Q: What does HSEsol give for ordered CuCl0.5I0.5 (Pmc2_1)?
A: The theoretical band gap is 2.27 eV.

Q: What does PBE give for TaNbMnNi5 (P21/m)?
A: The formation energy is -0.23 eV per atom.

Task: estimate the PBE result for LaYAl2O6 (R32).
Answer: volume 10.8 Å³ per atom

Task: estimate the mBJ result for 2H-GaAs (+1.5% (0001) biaxial strain).
Answer: theoretical band gap 1.24 eV
In the lab, unstrained GaAs (cubic, F-43m) shows a band gap of 1.42 eV (direct).

Task: estimate the r2SCAN result for Ba2AlTaO6 (P4/mmm) (-1% (001) biaxial strain) (remark: doubtful).
Answer: electron effective mass 0.43 electron masses

Task: estimate the PBE result for Ag2AlBZrO6 (R3m).
Answer: theoretical smallest direct gap 1.016 eV

Q: What does PET-MAD-S 1.6+D3(BJ) (machine-learned potential) give for NaCl-type CsCl (remark: without LO-TO splitting)?
A: The highest zone-center phonon is 108 cm⁻¹.
Experiment gives CsCl (Pm-3m) a highest zone-centre phonon of 101 cm⁻¹ (film, far-infrared transmission).

Q: What does r2SCAN give for VMo3P4 (Pmm2)?
A: The density of states within about 0.2 eV of the Fermi level is 0.527 states/eV per atom.

Task: estimate the PBE+U result for KFeTe2 (C2/c) (-1.5% (010) biaxial strain).
Answer: magnetic moment 0.00 μB per atom

Task: estimate the r2SCAN+SOC result for Zr3Mo2AlN6 (P3m1) (ε_[0001] = +1.5%, uniaxial).
Answer: theoretical band gap 0.00 eV

Task: estimate the PBEsol result for Ga4AlPAs4 (R3m).
Answer: volume 22.2 Å³ per atom

Q: What does LDA give for a sheet of W2S3Se (-1.5% uniaxial strain along a shortest lattice vector)?
A: The transverse strain in the plane is 0.287 %.

Q: What does PBEsol give for ordered Hf0.5Zr0.5Se2 (I-4m2)?
A: The volume is 25.3 Å³ per atom.

Q: What does LDA give for HfSnS4 (P-3m1) (under 2 GPa)?
A: The hole mass (harmonic mean over directions) is 0.532 m_e.

Q: What does LDA give for RbGaO2 (Fd-3m) (-2% (001) biaxial strain)?
A: The energy relative to the unstrained cell is 1.666 meV/atom and the mean in-plane stress, positive in tension is -0.750 GPa.

Task: estimate the PBEsol result for Sn2CdSeTe2 (P3m1) (in the unit cell of Sn2GeSeTe2).
Answer: elastic constant C44 25.53 GPa, Poisson's ratio (Hill average) 0.328, longitudinal speed of sound in a polycrystal 3.482 km/s, transverse speed of sound in a polycrystal 1.760 km/s and elastic Debye temperature 193.7 K

Q: What does AM05 give for AlPt2 (I4/mmm)?
A: The lowest optical phonon at the zone centre (negative if imaginary) is 81.07 cm⁻¹.

Task: estimate the PBE result for WReO6 (P4/mmm) (remark: doubtful).
Answer: formation energy -1.90 eV per atom

Q: What does PBEsol give for YInN2 (P-3m1)?
A: The volume is 13.4 Å³ per atom.

Task: estimate the PBE result for ordered Hf0.5Zr0.5O2 (P-4m2) (+3.6% (001) biaxial strain).
Answer: lattice constant a 3.742 Å, lattice constant c 5.198 Å, density 7.614 g/cm³, mean distance to the nearest neighbour 2.111 Å, shortest distance from Zr to its first shell of neighbours 2.114 Å and longest distance from Zr to its first shell of neighbours 2.114 Å

Q: What does HSE06@PBE give for PbGeO2 (Pnma)?
A: The theoretical smallest direct gap is 3.035 eV.

Task: estimate the PBEsol result for ilmenite TiNiO3 (R-3).
Answer: volume 9.8 Å³ per atom
As measured, TiNiO3 (R-3) has a volume of 10.11 Å³/atom (diffraction).

Task: estimate the LDA result for ordered AlP0.5As0.5 (P3m1) (ε = +3% along [0001], all other strain components zero).
Answer: hole mass (harmonic mean over directions) 0.330 m_e, energy relative to the unstrained cell 9.194 meV/atom and uniaxial stress, positive in tension 4.564 GPa

Task: estimate the PET-MAD-S 1.6 (machine-learned potential) result for Sn7Si (P-43m).
Answer: bulk modulus 42 GPa

Task: estimate the CHGNet 0.3.0 (machine-learned potential) result for Ca2TiVO6 (P4/mmm) (under 6 GPa).
Answer: volume 11.2 Å³ per atom

Task: estimate the PBEsol result for MgGeN2 (P3m1) (remark: doubtful).
Answer: formation energy -0.45 eV per atom

Task: estimate the PET-OMat-S (machine-learned potential) result for BaCrSb2 (I4/mmm) (ε_[001] = +1.6%, uniaxial).
Answer: volume 31.4 Å³ per atom

Task: estimate the PBE+U result for EuRhTl2Si2 (Imma).
Answer: lattice constant a 8.231 Å, lattice constant b 8.837 Å and lattice constant c 8.089 Å

Q: What does PBE give for tetragonal BaTiO3 (P4mm) (-3.6% (001) biaxial strain)?
A: The energy relative to the unstrained cell is 19.90 meV/atom and the mean in-plane stress, positive in tension is -5.107 GPa.

Task: estimate the SevenNet-0 (machine-learned potential) result for CoTi (Pm-3m) (in the unit cell of CoAl) (remark: without LO-TO splitting).
Answer: highest zone-center phonon 179 cm⁻¹

Q: What does PBE give for V5B2As (I4/mcm)?
A: The volume is 11.4 Å³ per atom.

Task: estimate the PBE result for KBiTi2O6 (Fm-3m) (under 6 GPa).
Answer: volume 11.7 Å³ per atom